{"compound": "InTaSe4", "space_group": "Cmmm", "method": "DFT (PBEsol)", "remark": "without LO-TO splitting", "highest optical phonon frequency at Γ [cm-1]": 239}
{"compound": "AlCoMnTa", "space_group": "F-43m", "method": "DFT (PBE)", "enthalpy of formation [eV atom⁻¹]": -0.40}
{"compound": "Sc2CdS4", "space_group": "Aem2", "method": "DFT-LDA", "enthalpy of formation [eV atom⁻¹]": -1.38}
{"compound": "NbRuO4", "space_group": "Cmmm", "method": "DFT (PBE)", "crystallographic density D_x [g/cm³]": 6.233, "mean nearest-neighbor separation [Å]": 2.013, "length of lattice vector a [Å]": 6.697, "cell length b [Å]": 6.734, "c [Å]": 3.048, "average nearest-neighbor distance at the 6-coordinate Ru site [Å]": 2.036}
{"compound": "In2ScYN4", "space_group": "Cm", "method": "DFT-LDA", "m_e* [m₀]": 0.17}
{"compound": "B1 holmium nitride", "method": "r2SCAN+rVV10", "calculated bandgap [eV]": 0.00, "expt.": "HoN (Fm-3m): smallest direct gap = 1.48 eV (film, optical spectroscopy)"}
{"compound": "Hf2TaNbN4", "space_group": "P-6m2", "method": "WC", "DOS near E_F (about ±0.2 eV) [states/eV per atom]": 0.345}
{"compound": "indium antimonide", "space_group": "P4/mmm", "method": "r2SCAN meta-GGA", "volume per atom [Å3/atom]": 28.8, "expt.": "InSb (F-43m): volume = 33.98 Å³/atom (diffraction)"}
{"compound": "Ti2CaBaO6", "space_group": "Fm-3m", "method": "PBE0", "calculated bandgap [eV]": 3.97}
{"compound": "Al4PSbAs2", "space_group": "I-4", "method": "DFT (PBEsol)", "length of lattice vector a [Å]": 5.749, "c [Å]": 11.47, "crystallographic density D_x [g/cm³]": 3.594, "mean nearest-neighbor separation [Å]": 2.446, "minimum distance from As to its nearest neighbors [Å]": 2.453, "longest center-to-vertex distance in the As coordination polyhedron [Å]": 2.488}
{"compound": "ZnHgSeTe", "space_group": "R3m", "system": "on the lattice of CdHgSeTe", "method": "DFT (PBE)", "remark": "without LO-TO splitting", "highest optical phonon frequency at Γ [cm-1]": 140}
{"compound": "ZrTiGe2", "space_group": "P-6m2", "system": "started as P3m1", "method": "vdW-DF-cx", "enthalpy of formation [eV atom⁻¹]": -0.64}